Calculations on a 2D sheet of ZrSSe with optB86b-vdW (remark: doubtful) yield an ionization potential of 6.0 eV.
Calculations on EuPdSn [Pnma] with PBE+U yield a largest spin moment on one atom of 6.740 μB.
Calculations on NaCl-type PaN with rev-vdW-DF2 yield a density of states within about 0.2 eV of the Fermi level of 0.644 states/eV per atom.
With DFT-LDA, we obtain for MgSe2 (magnesium selenide) [#194] a density of states within about 0.2 eV of the Fermi level of 0.124 states/eV per atom.
Calculations on Na2SnBr3I3 [#42] with DFT (PBE) (remark: without LO-TO splitting) yield a highest zone-center phonon frequency of 205 cm⁻¹.
Calculations on NiCu intermetallic [#129] with DFT (PBEsol) yield a formation energy of 0.0 eV per atom.
Calculations on a 2D sheet of ordered ZrS1.25Se0.75 (isotropic in-plane strain of +1.6%) with HSE06@PBE yield an electron affinity of 4.7 eV.
Calculations on InAl2P2As [#119] with DFT (PBEsol) yield a formation energy of -0.4 eV per atom.
Calculations on MnSi [P63/mmc] (started as wurtzite) with SevenNet-l3i5 (machine-learned potential) yield an energy relative to the P213 structure of 699.8 meV/atom.
Calculations on TaWNb intermetallic [#38] with MACE-MPA-0 (machine-learned potential) yield a volume of 18 Å³ per atom.
Calculations on a 2D sheet of VZrS2Se2 with DFT (PBEsol) yield a density of states within about 0.2 eV of the Fermi level of 0.517 states/eV per atom, a spin polarisation near the Fermi level of 70.52 % and a largest spin moment on one atom of 1.023 μB.
With r2SCAN meta-GGA, we obtain for ordered Cd0.5Hg0.5Se [#156] (under biaxial strain of -1% in the (0001) plane) an energy relative to the unstrained cell of 1.653 meV/atom and a mean in-plane stress, positive in tension of -0.837 GPa.
Calculations on PbSi2C3 [#156] with optB88-vdW yield a calculated smallest direct gap of 1.317 eV.
Calculations on TiRuIr2Si8 [Cmmm] (at 12 GPa) with DFT (PBEsol) yield a lattice constant a of 6.716 Å, a lattice constant b of 13.66 Å, a lattice constant c of 3.699 Å, a density of 7.416 g/cm³, a mean distance to the nearest neighbour of 2.432 Å and a mean distance from the Ir site to its 8 nearest neighbours of 2.435 Å.
Calculations on Co2CCl2 [#164] with HSEsol yield a calculated band gap of 0.0 eV.
Calculations on Fe2Co2Ni intermetallic [#12] (external pressure of 10 GPa) with EAM (force field) yield a volume of 11 Å³ per atom.
Calculations on CdSiO3 [#31] with DFT (PBE) yield a volume of 16 Å³ per atom. In experiments on CdSiO3 (P21/c), the volume is 12.62 Å³/atom (293 K, diffraction).
Calculations on ScN (scandium nitride) [#216] (using the InN cell parameters) with optB86b-vdW yield a calculated band gap of 2.4 eV. In experiments on unstrained ScN (rock salt, Fm-3m), the band gap is 1.2 eV (ARPES).
Calculations on ordered AlTe0.5Se0.5 [#160] with optB88-vdW (remark: without LO-TO splitting) yield a highest zone-center phonon frequency of 438 cm⁻¹.
Calculations on Mn2SO4 [#13] with DFT (PBEsol) yield a hole mass (harmonic mean over directions) of 0.550 m_e and a largest spin moment on one atom of 4.402 μB.
Calculations on TiSiC2 [P3m1] with DFT (PBE) yield a mean electron effective mass of 0.92 electron masses.
With PET-OMAD-S+D3(BJ) (machine-learned potential), we obtain for CdPbSSe [P3m1] a formation energy of -0.4 eV per atom.
Calculations on MnCoNi6 intermetallic [#123] ((001) biaxial strain, ε∥ = +4.5%, ε⊥ = 0) with MACE-MPA-0 (machine-learned potential) yield an energy relative to the unstrained cell of 53.30 meV/atom and a mean in-plane stress, positive in tension of 14.93 GPa.
Calculations on Cs2SnI6 (cesium tin iodide) [#225] (under biaxial strain of +1.5% in the (001) plane) with HSEsol yield a calculated smallest direct gap of 0.625 eV.